At the r2SCAN, of the electrons alone, at long wavelengths level, LiBi3S5 (space group C2/m) shows a birefringence of 0.515 and a real part of the refractive index of 3.367. At the r2SCAN, of the electrons alone level, gold(III) phosphate (space group Ibam) shows a birefringence of 0.630 and a real part of the refractive index of 2.095. At the r2SCAN, of the electrons alone, at long wavelengths level, GeSbSe2Br (space group R3m) shows a birefringence of 0.784 and a real part of the refractive index of 3.604. At the r2SCAN, of the electrons alone, at long wavelengths level, gamma-barium metaphosphate shows a birefringence of 0.021 and a real part of the refractive index of 1.641. Experimentally, BaP2O6 (amorphous) has a refractive index of 1.585 (at 589.3 nm, melt-quenched glass, nominal batch composition). According to r2SCAN, of the electrons alone, at long wavelengths, BaBF₅ (space group P3) has a birefringence of 0.031 and a real part of the refractive index of 1.469. According to r2SCAN, of the electrons alone, at long wavelengths, lutetium chloride (space group Cmcm) has a birefringence of 0.197 and a real part of the refractive index of 1.900. At the r2SCAN, of the electrons alone, at long wavelengths level, BeSe₂C₂N₂ (space group Fdd2) shows a birefringence of 0.363 and a real part of the refractive index of 1.734. According to HSE06, of the electrons alone, at long wavelengths, cesium hexafluorosilicate (space group Fm3̄m) has a birefringence of 0.000 and a real part of the refractive index of 1.380. As measured, Cs2SiF6 (Fm-3m) has a refractive index of 1.391 (cubic, at 589 nm). At the r2SCAN, of the electrons alone level, LuSeF (space group Pmmn) shows a birefringence of 0.664 and a real part of the refractive index of 2.074. At the r2SCAN, of the electrons alone, at long wavelengths level, Ca₂SbI (space group R3̄m) shows a birefringence of 0.164 and a real part of the refractive index of 2.470. At the r2SCAN, of the electrons alone, at long wavelengths level, defect chalcopyrite cadmium gallium telluride shows a birefringence of 0.028 and a real part of the refractive index of 2.950. In experiments on it, the refractive index is 3 (spectroscopic ellipsometry). According to HSE06, of the electrons alone, at long wavelengths, KAuO2 (space group Cmcm) has a birefringence of 0.675 and a real part of the refractive index of 1.793. At the r2SCAN, of the electrons alone, at long wavelengths level, M-YTaO4 (space group C2/c) shows a birefringence of 0.120 and a real part of the refractive index of 2.075. At the r2SCAN, of the electrons alone, at long wavelengths level, zirconium(IV) nitride (space group R3̄m) shows a birefringence of 0.269 and a real part of the refractive index of 3.119. Experimentally, Zr3N4 (phase not stated) has a refractive index of 3.2. According to r2SCAN, of the electrons alone, at long wavelengths, CsBi2ClF6 (space group Amm2) has a birefringence of 0.084 and a real part of the refractive index of 1.773. According to r2SCAN, of the electrons alone, at long wavelengths, Rb3Au3Sb2 (space group R-3m) has a birefringence of 0.275 and a real part of the refractive index of 2.839. According to r2SCAN, of the electrons alone, at long wavelengths, PbICl₃ (space group C2/m) has a birefringence of 0.528 and a real part of the refractive index of 2.087. At the HSE06, of the electrons alone, at long wavelengths level, RaLiF₃ (space group Pm3̄m) shows a birefringence of 0.000 and a real part of the refractive index of 1.570. At the r2SCAN, of the electrons alone, at long wavelengths level, In₅CuS₈ (space group F4̄3m) shows a birefringence of 0.000 and a real part of the refractive index of 2.728. At the r2SCAN, of the electrons alone, at long wavelengths level, LaBaLiCl₆ (space group P3) shows a birefringence of 0.034 and a real part of the refractive index of 1.833. According to r2SCAN, of the electrons alone, at long wavelengths, germanium monosulfide (space group Cmcm) has a birefringence of 1.858 and a real part of the refractive index of 4.380. When GeS (Pnma) is measured, the refractive index is 3.267 (at 589 nm). According to r2SCAN, of the electrons alone, at long wavelengths, alpha-zirconium nitride chloride has a birefringence of 0.536 and a real part of the refractive index of 2.237. At the r2SCAN, of the electrons alone level, LiAlC₂N₄ (space group Pnnm) shows a birefringence of 0.548 and a real part of the refractive index of 1.867. At the r2SCAN, of the electrons alone level, bismuth sulfoiodide (space group Pmmn) shows a birefringence of 0.991 and a real part of the refractive index of 2.996. At the HSE06, of the electrons alone, at long wavelengths level, ferroelectric LiNbO3 (space group R3c) shows a birefringence of 0.064 and a real part of the refractive index of 2.127. Experiment gives it a size of the birefringence of 0.0898 (single crystal, at 650 nm) and a refractive index of 2.15 (at 1300 nm). According to HSE06, of the electrons alone, at long wavelengths, MoNaO₃F (space group P2₁/m) has a birefringence of 0.278 and a real part of the refractive index of 1.719. According to r2SCAN, of the electrons alone, at long wavelengths, RbCl₃ (space group Pnma) has a birefringence of 0.382 and a real part of the refractive index of 1.756. At the r2SCAN, of the electrons alone level, In₂SrCl₄ (space group I4̄2d) shows a birefringence of 0.043 and a real part of the refractive index of 2.088. According to r2SCAN, of the electrons alone, at long wavelengths, Pb₂Li₂Te₃ (space group R3̄m) has a birefringence of 0.414 and a real part of the refractive index of 3.421. According to r2SCAN, of the electrons alone, at long wavelengths, Sn₂InTlS₄ (space group C2/m) has a birefringence of 0.098 and a real part of the refractive index of 3.196. At the r2SCAN, of the electrons alone, at long wavelengths level, LaTaO4 (space group Cmc21) shows a birefringence of 0.063 and a real part of the refractive index of 2.171. At the HSE06, of the electrons alone, at long wavelengths level, BaLa2O4 (space group Pnma) shows a birefringence of 0.039 and a real part of the refractive index of 1.991.